| Compound | Space group | Case | experimental value | Functional | Remark | Result |
|---|---|---|---|---|---|---|
| orthorhombic AlGa2AuIr2Ti3 | #38 | - | - | PBEsol | - | E_form -0.7 eV/atom |
| tetragonal Mg2CdS3 | #119 | - | - | PBEsol | - | mean atomic volume 23 Å^3/atom |
| monoclinic AlIn2ScN4 | #10 | - | - | TASK | - | CBM effective mass 0.21 m_e |
| trigonal cesium nonachlorodibismuthate | #164 | - | Cs3Bi2Cl9 (Pnma): optical gap = 3.28 eV (spectroscopic ellipsometry) | DD-r²SCANH | - | theoretical band gap Eg 5.3 eV |
| tetragonal Sn2CdMgP4 | #82 | - | - | HSE06 | - | E_form -0.3 eV/atom |
| LiTiRhPb | F-43m | - | - | r2SCAN | - | mean atomic volume 16 Å^3/atom |
| cubic tantalum mononitride (TaN) | #221 | - | TaN (P6/mmm): volume = 11.31 Å³/atom (diffraction) | LDA | - | mean atomic volume 12 Å^3/atom |
| MgYCuZn | F-43m | - | - | SCAN | doubtful: it includes the strain energy of another functional's geometry | E_form -0.3 eV/atom |
| In3Ga4P6As | R3m | +3% biaxial strain in the (0001) plane | - | r²SCAN+D3(BJ) | - | mean atomic volume 24 Å^3/atom |
| cubic W2MoTa | #225 | keeping the TaNbW2 lattice | - | rMS-RPBEl | - | theoretical band gap Eg 0.0 eV |
| trigonal ordered In0.5Al0.5N | #156 | - | In0.5Al0.5N (alloy, wurtzite, P63mc): optical gap = 2.56 eV (film, sputtered on sapphire, degenerate n-type 10^20-10^21 cm-3, Burstein-Moss shifted) | OFR2 | - | theoretical direct gap Eg,dir 0.949 eV |
| monoclinic Ru5Ge | #10 | ε_[010] = +2%, uniaxial | - | r2SCAN | - | average DOS within approximately ±0.2 eV of the Fermi level 1.028 states/eV per atom; energy relative to the unstrained structure 4.002 meV per atom; uniaxial stress (tension positive) 4.832 GPa |